Computed values

Task: estimate the DFT-HSE06 result for La$_{2}$Ti$_{2}$O$_{5}$Se$_{2}$ (I4/mmm).
Answer: calculated minimum direct band gap 1.309 eV and median of the optical transition energies 6.293 eV

Q: What does optB88-vdW give for AlAsSiS (P3m1)?
A: The calculated minimum direct band gap is 2.189 eV.

Task: estimate the r²SCAN-L result for ordered Cs$_{2}$Rb$_{2}$Zn$_{0.5}$Hg$_{0.5}$Bi$_{2}$ (C2/m) (at 1.5 GPa).
Answer: calculated minimum direct band gap 0.714 eV

Q: What does DFT-HSE06 give for zinc blende ZnS (F-43m)?
A: The calculated minimum direct band gap is 3.303 eV and the ΔE relative to P63mc is -0.47 meV per atom.
In experiments on it, the band gap is 3.6 eV (sphalerite).

Task: estimate the vdW-DF-C09 result for ZrAs2O6F2 (P-3m1) (on the lattice of ZrP2O6F2).
Answer: calculated minimum direct band gap 3.894 eV

Q: What does rVV10 give for C$_{28}$H$_{22}$O$_{2}$S$_{4}$ (P2$_{1}$/c) (at 0.5 GPa)?
A: The calculated minimum direct band gap is 1.217 eV.

Task: estimate the HSE06@PBE result for ordered Ge$_{0.5}$Si$_{0.5}$O$_{2}$ (C222$_{1}$) (+1.5% (010) biaxial strain).
Answer: calculated minimum direct band gap 6.312 eV

Task: estimate the HSE06+D3(BJ) result for In$_{6}$S$_{4}$Se$_{2}$Te$_{3}$ (Cm).
Answer: calculated minimum direct band gap 0.521 eV

Q: What does MN12-SX give for GeSi$_{5}$C$_{6}$ (P-4m2)?
A: The calculated minimum direct band gap is 2.390 eV.

Q: What does MS0 give for LaAuTe2 (R-3m)?
A: The calculated minimum direct band gap is 1.296 eV.

Task: estimate the PBEsol+D3 result for Ba3SiS4O (R3m) (at 2 GPa).
Answer: calculated minimum direct band gap 2.755 eV

Q: What does mTASK give for BaBF$_{5}$ (Pmn2$_{1}$)?
A: The calculated minimum direct band gap is 11.41 eV.

Q: What does SG4 give for ordered AlGeTe$_{0.5}$Se$_{0.5}$ (P2/m) (constrained to the Al$_{2}$Si$_{2}$TeSe lattice)?
A: The calculated minimum direct band gap is 0.693 eV.

Q: What does DFT-HSE06 give for La3Al15Si5O37 (Cc)?
A: The calculated minimum direct band gap is 6.100 eV.

Q: What does HLE17 give for 3R-gallium selenide (+1% uniaxial deformation along [11-20])?
A: The calculated minimum direct band gap is 1.427 eV.
In the lab, unstrained GaSe (R3m) shows a band gap of 2.0 eV.

Task: estimate the DFT-PBEsol result for Mg$_{2}$Cd$_{4}$Se$_{2}$S$_{3}$Te (Cm) (+5.4% shear, axes [100] and [010]).
Answer: calculated minimum direct band gap 0.762 eV

Q: What does r²SCAN50 give for InSb$_{3}$S$_{2}$Te$_{4}$ (Pm)?
A: The calculated minimum direct band gap is 2.550 eV.

Task: estimate the DFT-HSE06 result for C54 RuAl$_{2}$ (+2% (001) biaxial strain).
Answer: calculated minimum direct band gap 1.675 eV, E$_{strained}$ − E$_{unstrained}$ 12.14 meV per atom and mean biaxial stress (tension positive) 6.806 GPa

Q: What does HSE06+D3 give for C$_{3}$H$_{9}$ClSi (P2$_{1}$/m) (at 4 GPa)?
A: The calculated minimum direct band gap is 7.679 eV and the directionally averaged hole effective mass (harmonic mean) is 1.425 m_e.

Q: What does r²SCANh give for α-SnSe (Pnma) (+6.75% shear strain between [100] and [001])?
A: The calculated minimum direct band gap is 1.532 eV.
Experiment gives unstrained SnSe (Pnma) a smallest direct gap of 1.3 eV.

Task: estimate the RS-DDH result for Cu$_{2}$ZnBr$_{2}$I$_{2}$ (P1).
Answer: calculated minimum direct band gap 3.318 eV

Task: estimate the DD-RSH-CAM result for Mg$_{2}$Al$_{2}$Se$_{5}$ (P-3m1) (at 3 GPa).
Answer: calculated minimum direct band gap 2.766 eV

Q: What does MN12-SX give for MgWN2 (P63/mmc) (+2% biaxial strain in the (0001) plane)?
A: The calculated minimum direct band gap is 2.446 eV.

Q: What does HSE03 give for HfOI$_{2}$ (R3m) (at 0.5 GPa)?
A: The calculated minimum direct band gap is 1.608 eV.